| Crystal | Symmetry | System | Functional | Remark | Result | measured |
|---|---|---|---|---|---|---|
| Al1 B5 N6 | P-62m | [1-100] axis strained uniaxially by -4.5% | r²SCAN+D4 | - | theoretical minimum direct band gap 4.487 eV | - |
| aluminum molybdenum nitride AlMoN2 | R-3m | - | PET-MAD-S 1.6 (machine-learned potential) | - | formation energy from the elements -0.89 eV atom⁻¹ | - |
| ordered HgS0.75Se0.25 | Pm | - | PBE | - | V/N 26.9 Å^3/atom | - |
| tetragonal WSi2 | I4/mmm | - | revTPSS | - | electronic density of states near the Fermi level (within about 0.2 eV) 0.085 states/eV per atom | - |
| Al3 As1 P1 Sb1 | P3m1 | - | PBEsol | - | second-order elastic constant C33 134.9 GPa; second-order elastic constant C44 32.06 GPa; ν_VRH 0.268; empirically predicted hardness HV 5.560 GPa; speed of sound (longitudinal, polycrystalline) 5.761 km/s; polycrystalline shear wave velocity 3.242 km/s | - |
| Ti2Ta3C3Sn2 | P3m1 | - | PBEsol | - | formation energy from the elements 0.47 eV atom⁻¹ | - |
| Au5Cu3Sn8 | P2/m | +1% uniaxial strain along [001] | PBEsol | - | longest center-to-vertex distance in the Au coordination polyhedron 2.907 Å; average strain perpendicular to the loading direction -0.283 % | - |
| Pb3ZrTi2O9 | Cmm2 | +2.25% shear strain between [010] and [100] | r²SCAN+rVV10 | doubtful | hole eff. mass (directional harmonic avg.) 0.582 m_e | - |
| ordered Ti0.75Hf0.25 | P6_3/mmc | - | PBEsol | - | electronic density of states near the Fermi level (within about 0.2 eV) 1.071 states/eV per atom | - |
| Al2 O5 Si1 | Cmcm | - | PBE | - | formation energy from the elements -2.76 eV atom⁻¹ | Al2 O5 Si1 (sillimanite, Pnma): formation enthalpy -2587.8 kJ/mol (298 K, adjusted within uncertainties for consistency among polymorphs, calorimetry and phase equilibria) |
| O1-NiO2 | - | (0001) biaxial strain, ε = -1.5% | r²SCAN+rVV10 | - | energy difference ΔE with respect to the unstrained lattice 6.593 meV per atom; mean biaxial stress (tension positive) -7.431 GPa | - |
| TaSbO5 | I4mm | at 7.5 GPa | HSE06@PBE | - | theoretical Eg 4.01 eV | - |
| L10 NiZn | - | - | PBEsol | doubtful: it includes the strain energy of another functional's geometry | formation energy from the elements -0.26 eV atom⁻¹ | - |
| Hg2STe | P3m1 | - | PBEsol | - | V/N 30.0 Å^3/atom | - |
| w-InN | - | (10-10) biaxial strain, ε = +3% | PBEsol | - | c-axis length 5.888 Å; crystallographic density Dx 6.678 g/cm³; mean NN distance 2.171 Å; distance from nitrogen to the closest atom in its first coordination shell 2.171 Å; longest center-to-vertex distance in the N coordination polyhedron 2.200 Å; out-of-plane strain normal to (10-10) -2.596 % | unstrained InN (hexagonal, P63mc): a = 3.54, c = 5.704 Å; unstrained InN (wurtzite, P63mc): density 6810 kg/m³, or 6.81 g/cm³ (300 K) |
| Ir4Ga3Si | Im-3m | - | PBEsol | - | formation energy from the elements -0.38 eV atom⁻¹ | - |
| Hf1 La1 Na1 O6 Ti1 | F-43m | - | LAK | - | theoretical Eg 3.05 eV | - |
| cubic antiperovskite Na3OI | - | +2.4% biaxial (001) strain at constant perpendicular cell length | SevenNet-0 (machine-learned potential) | - | energy difference ΔE with respect to the unstrained lattice 5.730 meV per atom; mean biaxial stress (tension positive) 1.684 GPa | - |
| K2 Nb1 O6 Sb1 | Pmm2 | (100) biaxial strain, ε = -3% | PBEsol | doubtful | hole eff. mass (directional harmonic avg.) 1.151 m_e | - |
| lithium tantalum oxide LiTaO3 | R-3c | (0001) biaxial strain, ε = +4.5% | PBEsol | doubtful | conduction-band effective mass 0.59 m_e | - |
| Bi1 Ga1 Ge1 Te4 | - | nanosheet | PBEsol | - | electronic density of states near the Fermi level (within about 0.2 eV) 0.365 states/eV per atom | - |
| ordered MgS0.5Se0.5 | P4/mmm | uniaxial ε_[110] = +1.5%, ε⊥ = 0 | PBE | without LO-TO splitting | top zone-centre optical mode 268 1/cm | - |
| intermetallic CdAu2Sn | F-43m | - | PBE | - | electronic density of states near the Fermi level (within about 0.2 eV) 0.359 states/eV per atom; average Fermi velocity 11.53 10⁵ m/s | - |
| hafnium zirconium titanium oxide HfZr2TiO8 | Pmm2 | - | MACE-MPA-0 (machine-learned potential) | - | V/N 10.8 Å^3/atom | - |
| yttrium scandium aluminum nitride YSc2AlN4 | I-4m2 | (001) biaxial strain, ε = +0.75% | PET-OMat-S (machine-learned potential) | - | V/N 11.9 Å^3/atom | - |
| Sr2HfTiO6 | P4/mmm | - | r2SCAN | doubtful: it includes the strain energy of another functional's geometry | formation energy from the elements -3.58 eV atom⁻¹ | - |
| Ge1 Hf5 N8 | I-4 | - | mBJ | - | theoretical Eg 2.90 eV | - |
| F3 O4 P1 Sn3 | R3 | - | HSE06@PBE | - | theoretical Eg 4.87 eV | optical gap 4.31 eV (at room temperature, by diffuse reflectance, on a powder) |
| magnesium silver boride MgAgB2 | P-6m2 | external pressure of 6 GPa | r2SCAN | - | theoretical Eg 0.00 eV | - |
| epsilon-FeSi | P2_13 | [001] axis strained uniaxially by -3% | PBE | - | V/N 10.8 Å^3/atom | - |
| strontium tin oxide SrSn3O4 | Cm | - | rev-vdW-DF2 | - | avg. NN distance at the Sr site (5 neighbors) 2.493 Å | - |
| ordered Mg0.5Zn0.5O | Cm | (001) biaxial strain, ε = -3% | PBEsol | - | unit-cell parameter a 16.36 Å; unit cell dimension b 3.170 Å; c-axis length 5.322 Å; crystallographic density Dx 4.392 g/cm³; mean NN distance 1.949 Å; distance from oxygen to the closest atom in its first coordination shell 1.938 Å | - |